Crystal & Symmetry & Case & Functional & Remark & Result & observed \\
\hline
V$_{2}$CoPd & No. 123 & - & HSE06 & - & mean density of states in a window of roughly ±0.4 eV centred on E$_{F}$ 0.676 states/eV per atom & - \\
AgCu$_{7}$ & - & (100) surface slab, thickness ≈ 7 Å & PBEsol & doubtful & E$_{vac}$ − E$_{F}$ 4.59 eV & - \\
Ba2TiSnO6 & Fm-3m & N substituting for O, 1 in 24 & PBEsol+U & - & calculated maximum gap around the Fermi energy 1.963 eV; calculated gap between the highest occupied and lowest unoccupied levels 0.000 eV & - \\
Sc$_{4}$Pd$_{2}$AgIn & No. 166 & - & r2SCAN+rVV10 & - & mean density of states in a window of roughly ±0.2 eV centred on E$_{F}$ 0.609 states/eV per atom & - \\
KTe$_{3}$O$_{6}$F & No. 148 & Sr replacing K, sublattice concentration 1/4 & r2SCAN & - & cell parameter a 9.507 Å; lattice parameter c 13.81 Å; average of the 7 shortest interatomic distances from the doping site 2.702 Å; volume change per atom -1.190 % & - \\
La$_{3}$ZnN & - & (11$\bar{2}$0) surface slab, roughly 11 angstroms thick, using the ordered phase's crystallographic axes & HSE06 & - & calculated electronic band gap 0.00 eV & - \\
TiCoPtAl & I-4m2 & - & OFR2 & doubtful: the average over energy may be far from the value at the Fermi level itself, and can even change the other way & mean density of states in a window of roughly ±0.4 eV centred on E$_{F}$ 0.578 states/eV per atom & - \\
(001) Mg$_{5}$MnPt$_{6}$ surface & No. 71 & film thickness 12.4 Å & PBEsol & - & E$_{vac}$ − E$_{F}$ 4.13 eV & - \\
USb & Fm-3m & (001) surface, 18.3 Å film & LDA & - & magnetization M 1.27 Bohr magnetons per atom & - \\
Pd$_{5}$CuSn$_{2}$ & No. 55 & neutral vacancy on the Sn sublattice, 32-site supercell & HSE06 & - & mean density of states in a window of roughly ±0.4 eV centred on E$_{F}$ 0.202 states/eV per atom & - \\
YTi2Rh2 & I4/mmm & (100) surface, 8.4 Å film & r2SCAN & - & E$_{vac}$ − E$_{F}$ 3.74 eV & - \\
FeB-type zirconium monogermanide & - & - & r2SCAN+SOC & doubtful: it includes the strain energy of another functional's geometry & ΔH$_{f}$ -0.88 eV atom⁻¹ & - \\
Hf3TiSe8 & P2/m & sheet, 2 layers & rVV10 & - & ionization potential 5.53 eV & - \\
B20 RuGe & No. 198 & Sn replacing Ge, sublattice concentration 1/16 & HSE06 & - & calculated maximum gap around the Fermi energy 0.531 eV; calculated gap between the highest occupied and lowest unoccupied levels 0.531 eV & undoped RuGe (B20 cubic, P213): band gap = 0.15 eV (ceramic, electrical resistivity) \\
(110) Co$_{3}$PdNi$_{2}$ surface & No. 123 & film thickness 3.5 Å & HSE06 & doubtful: it includes the strain energy of another functional's geometry & surface formation energy 1.49 J m-2 & - \\
zinc-blende cadmium sulphide & No. 216 & Be replacing Cd, sublattice concentration 1/16 & HSE06 & doubtful: it includes the strain energy of another functional's geometry & substitution energy -0.33 eV & - \\
LuFe$_{4}$B & No. 191 & - & v2-sregTM & - & mean density of states in a window of roughly ±0.4 eV centred on E$_{F}$ 0.621 states/eV per atom; spin polarisation of the electronic states near the Fermi level -30.47 %; max. atomic spin moment m$_{s}$ 2.500 μB & - \\
Sc$_{3}$FeSi$_{3}$ & No. 12 & Hf replacing Sc (10-fold site), sublattice concentration 1/18 & r2SCAN & - & substitution energy -0.05 eV & - \\
YSi3 & I4/mmm & Mo substituting for Y (12-fold site), 1 in 8 & r2SCAN & - & substitution energy 3.49 eV & - \\
(100) Pb$_{2}$SnSe$_{3}$ surface & No. 65 & film thickness 9.1 Å & optB86b-vdW & doubtful: it includes the strain energy of another functional's geometry & surface formation energy 0.37 J m-2 & - \\
Cd$_{3}$Y$_{3}$Au$_{2}$Ag & No. 189 & - & MACE-MPA-0 (machine-learned potential) & - & ΔH$_{f}$ -0.59 eV atom⁻¹ & - \\
rubidium hexaiodopalladate(IV) & I4/m & (101)-oriented surface, 12.7-Å-thick slab & r2SCAN & - & surface formation energy 0.08 J m-2 & - \\
Y$_{2}$Sc$_{4}$Sn$_{3}$O$_{2}$ & No. 139 & - & MACE-MPA-0 (machine-learned potential) & without LO-TO splitting & highest optical phonon frequency at Γ 319 cm^-1 & - \\
RhPtPd$_{6}$ & No. 123 & neutral vacancy on the Pd sublattice (next to 8 Pd and 4 Pt), 32-site supercell, all Δμ = 0 relative to the elemental phases & TM & doubtful: it includes the strain energy of another functional's geometry & defect formation enthalpy ΔH$_{f}$ 1.82 eV & - \\